Formula & Space group & Case & Theory & Remark & Result & measured \\
\hline
monoclinic Ba4Zn2SbAsBi2 & Cm & - & PBE0 & - & calculated lowest direct band-gap energy E_dir 1.238 eV & - \\
cubic molybdenum dinitride & Fd-3m & - & DFT (PBEsol) & - & calculated lowest direct band-gap energy E_dir 0.217 eV & - \\
zincblende zinc telluride & - & -1.6% uniaxial strain along [111] & hybrid DFT (HSE06) & - & calculated lowest direct band-gap energy E_dir 2.199 eV & unstrained ZnTe (cubic, F-43m): band gap = 2.25 eV (300 K) \\
monoclinic CuAuRb2Se2 & C2/m & +2% uniaxial strain along [100], other dimensions held & DD-r2SCANH & - & calculated lowest direct band-gap energy E_dir 3.158 eV & - \\
columbite magnesium niobate & - & - & r2SCAN+D3(BJ) & - & calculated lowest direct band-gap energy E_dir 4.111 eV & optical gap = 4.2 eV (single crystal, 15 K, optical absorption edge) \\
rhombohedral HgBa2O3 & R-3m & - & SCAN+rVV10 & - & calculated lowest direct band-gap energy E_dir 2.552 eV & - \\
monoclinic CdTlNaS2 & C2/m & - & hybrid DFT (HSE06) & - & calculated lowest direct band-gap energy E_dir 1.922 eV & - \\
KBiW2O8 & I-4 & - & DFT (r2SCAN) & - & calculated lowest direct band-gap energy E_dir 3.858 eV & - \\
monoclinic lead sesquioxide & P21/c & at 12 GPa & hybrid DFT (HSE06) & - & calculated lowest direct band-gap energy E_dir 2.141 eV & - \\
trigonal Zn7MgS4Se4 & P3m1 & - & MN12-SX & - & calculated lowest direct band-gap energy E_dir 2.492 eV & - \\
tetragonal AlIn4As5 & I-4 & on the lattice of In4AlP5 & DFT (r2SCAN) & - & calculated lowest direct band-gap energy E_dir 1.178 eV & - \\
LiNbO3-type zinc metastannate & - & +0.75% uniaxial strain along [0001] & DFT (PBEsol) & - & calculated lowest direct band-gap energy E_dir 1.217 eV & unstrained ZnSnO3 (R3c): band gap = 3.4 eV \\
CdZn2S2Se & Imm2 & - & r2SCAN0 & - & calculated lowest direct band-gap energy E_dir 3.227 eV & - \\
Na2SnGeBr6 & R3 & - & HISS & doubtful: the cell's symmetry or starting geometry may have kept it from a lower structure & calculated lowest direct band-gap energy E_dir 2.479 eV & - \\
monoclinic VMg3O4 & P2/c & - & r2SCAN0 & - & calculated lowest direct band-gap energy E_dir 4.769 eV; largest local spin magnetic moment μ_spin 2.623 μ_B & - \\
tetragonal B2NP & P-4m2 & - & HSEsol & - & calculated lowest direct band-gap energy E_dir 2.098 eV & - \\